Computed values

Q: What does rev-vdW-DF2 give for a free-standing 2D crystal of indium(I) iodide in Cmcm (2 layers thick)?
A: The electron affinity is 3.21 eV.

Task: estimate the PBE result for a sheet of SnGeSe2 (remark: doubtful).
Answer: electron affinity 3.72 eV

Experiment gives MgO (Fm-3m) an electron affinity of 1.2 eV.
Task: estimate the revPBE+D3(BJ) result for wurtzite magnesium oxide(11$\bar{2}$0) surface (film 6.6 angstroms in thickness).
Answer: electron affinity 2.29 eV

Q: What does PBE give for ordered Ga$_{0.5}$Al$_{0.5}$P(1 0 0) surface in P$\bar{4}$m2 (film 17.5 angstroms in thickness)?
A: The electron affinity is 4.34 eV.

Q: What does HSE06@PBE give for C$_2$PdRb$_2$(11$\bar{2}$0) surface in P$\bar{3}$m1 (film 5.3 angstroms in thickness)?
A: The electron affinity is 0.68 eV.

Task: estimate the PBEsol result for ordered In$_{0.6}$Al$_{0.4}$P$_{0.6}$As$_{0.4}$(11$\bar{2}$0) surface in R3m (film 8.2 angstroms in thickness).
Answer: electron affinity 4.08 eV

Q: What does r²SCAN give for the (11-20) surface of CdZnSe2 in R3m (4.1 Å film)?
A: The electron affinity is 3.52 eV.

Q: What does r²SCAN give for a free-standing 2D crystal of germanium dibromide?
A: The electron affinity is 3.94 eV.

In the lab, PbTe (Fm-3m) shows an electron affinity of 4.6 eV (photoemission).
Q: What does r²SCAN give for rock-salt lead telluride(0 0 1) surface in Fm$\bar{3}$m (film 9.7 angstroms in thickness)?
A: The electron affinity is 3.56 eV.

Q: What does PBE give for ferroelectric lithium tantalate(11$\bar{2}$0) surface in R3c (film 10.3 angstroms in thickness)?
A: The electron affinity is 3.40 eV.

Task: estimate the PW91 result for a (110) film of AlN (about 11 Å thick, with Ga for the outermost Al).
Answer: electron affinity 3.57 eV

In the lab, HgTe (F-43m) shows an electron affinity of 5.5 eV.
Q: What does PBE give for the (110) surface of HgTe in F-43m (14.1 Å film)?
A: The electron affinity is 4.66 eV.